Simulation summary

* C15 HfW2 in Fd-3m: r2SCAN-L density of states within about 0.2 eV of the Fermi energy 0.394 states/eV per atom
* C4H6O4 in P2_1/c: HSE06+D3(BJ) cell volume per atom 10 Å³ per atom; vs experiment: volume 8.58 Å³/atom (120 K, diffraction)
* CrF6Pb in R-3m: GGA-PBEsol cell volume per atom 13 Å³ per atom
* O5Sn4 in C2/m: SevenNet-l3i5 (machine-learned potential) cell volume per atom 16 Å³ per atom
* C14H12O8S4 in P-1: r2SCAN+D3(BJ) directionally averaged hole effective mass (harmonic mean) 2.154 m_0
* LuNiSb in F-43m, keeping the ScNiSb lattice: WC net magnetic moment μ 0.0 μ_B/atom
* Ge4S5Sn in Immm: PET-MAD-S 1.6 (machine-learned potential) (remark: without LO-TO splitting) highest phonon wavenumber at q = 0 (without LO–TO splitting) 232 cm^-1
* NiTa7 in I4/mmm: WC density of states within about 0.2 eV of the Fermi energy 0.739 states/eV per atom
* U2RuGa8 in P4/mmm, +2.4% uniaxial strain along [001], other dimensions held: HSE (remark: not the ground state; doubtful) max. atomic spin moment m_s 2.386 μB, strain energy 5.715 meV/atom, uniaxial stress (tension positive) 3.981 GPa
* wolframite-type MgWO4 in P2/c: CAM-B3LYP calculated minimum direct band gap 7.979 eV; vs experiment: band gap 4.06 eV (wolframite, direct, optical absorption)
* Al7P4Sb3 in R3: HSE calculated minimum direct band gap 2.243 eV, directionally averaged hole effective mass (harmonic mean) 0.319 m_0
* In2Al3As3Sb2 in Imm2, +0.5% biaxial strain in the (001) plane: PBE0 calculated minimum direct band gap 1.679 eV
* Li3NbS3Se in R3m: mTASK (remark: doubtful) directionally averaged hole effective mass (harmonic mean) 2.546 m_0
* C16H12N8Se2 in P-1, at 3 GPa: SOGGA calculated energy band gap 1.8 eV
* Ag3InSb2 in Cmcm: HSE (remark: doubtful: it includes the strain energy of another functional's geometry) formation energy per atom 0.1 eV/atom
* H7Na3Si in P4/mbm: PET-MAD-S 1.6 (machine-learned potential) (remark: without LO-TO splitting) highest phonon wavenumber at q = 0 (without LO–TO splitting) 1910 cm^-1
* F2FeO8Sb2V in P-1: GGA-PBEsol density 4.789 g/cm^3, average nearest-neighbor distance 1.860 Å, cell parameter a 5.276 Å, lattice parameter b 5.967 Å, c 6.513 Å, average distance from the Sb site to its 4 nearest neighbors 1.983 Å
* Ag2GeS3 in Cmc2_1, +2.4% equibiaxial strain in (100): GGA-PBEsol (remark: doubtful: the gap is so narrow that the bands may be inverted) directionally averaged hole effective mass (harmonic mean) 1.045 m_0
* NiOs2PdSn4Ta4 in I-4, +3% equibiaxial strain in (001): HSE cell volume per atom 20 Å³ per atom
* HfMoN2 in P-6m2: GGA-PBEsol density of states within about 0.2 eV of the Fermi energy 0.373 states/eV per atom
* InMgSbSn in P4mm, keeping the MgInSnBi lattice: TM avg. Fermi velocity v_F 9.272 10⁵ m/s
* MoNb2Se4Te2 in P3m1, -1.5% uniaxial strain parallel to [1-100]: DFT-LDA density of states within about 0.2 eV of the Fermi energy 0.797 states/eV per atom
* OSc3 in R-3c: mBEEF (remark: doubtful: it includes the strain energy of another functional's geometry) formation energy per atom -1.5 eV/atom
* AgCuGa2W4 in Pm, +3% biaxial strain in (001), no Poisson relaxation: HSEsol density of states within about 0.2 eV of the Fermi energy 0.321 states/eV per atom, strain energy 33.90 meV/atom, ⟨σ_∥⟩ (tension positive) 11.53 GPa